Simulation summary

Ba4Ag3Ge20 (space group Pm-3n)
functional: revPBE+D3
V/N: 23.5 Å³ per atom
measured: volume 23.59 Å³/atom (diffraction)

LiCrGe2O6 pyroxene
functional: optB88-vdW
μ_spin(Cr): 2.31 μB
measured: ordered moment 2.33 μB (monoclinic pyroxene, low-temperature, powder, for Cr, neutron diffraction)

Fe2Ge3 (space group P-4c2)
functional: PBE0
μ_spin(Fe): 2.69 μB

CeNi2Al3 (space group P6/mmm)
functional: rVV10
μ_spin(Ce): 0.00 μB

alpha-As2Te3
functional: MS2, Reuss's bound, as under hydrostatic pressure
bulk modulus: 19 GPa
measured: bulk modulus 24 GPa (powder, high-pressure X-ray diffraction)

body-centered tetragonal NbO2 (space group I41/a), at the r2SCAN geometry
functional: r2SCAN with independent particles and G0W0's gap, where absorption reaches 1 per μm
remark: by direct transitions alone, 0.20 eV above the indirect gap
theoretical opt. band gap: 1.46 eV
measured: band gap 0.88 eV

ZrS3 (space group P21/m)
functional: r2SCAN+D4
a-axis length: 5.155 Å
lattice constant b: 3.640 Å
length of lattice vector c: 9.075 Å
lattice angle β: 97.33 °
measured: a = 5.134, b = 3.636, c = 9.003 Å (powder XRD, on the paper's own axes)

diamond cubic Si
functional: r2SCAN-L
a-axis length: 5.427 Å
measured: a = 5.43 Å (face-centred cubic)

delafossite CoPdO2 (space group R-3m)
functional: revPBE+D3
heat of formation: -0.74 eV atom⁻¹

cubic Laves phase ZrFe2
functional: r2SCANh
V/N: 15.4 Å³ per atom
measured: volume 14.83 Å³/atom (diffraction)

La5Si3 (space group I4/mcm)
functional: DFT-r2SCAN
net magnetic moment μ: 0.12 Bohr magnetons per atom

1T-GeI2
functional: rev-vdW-DF2
V/N: 35.7 Å³ per atom
measured: GeI2 (P-6m2): volume 32.94 Å³/atom (diffraction)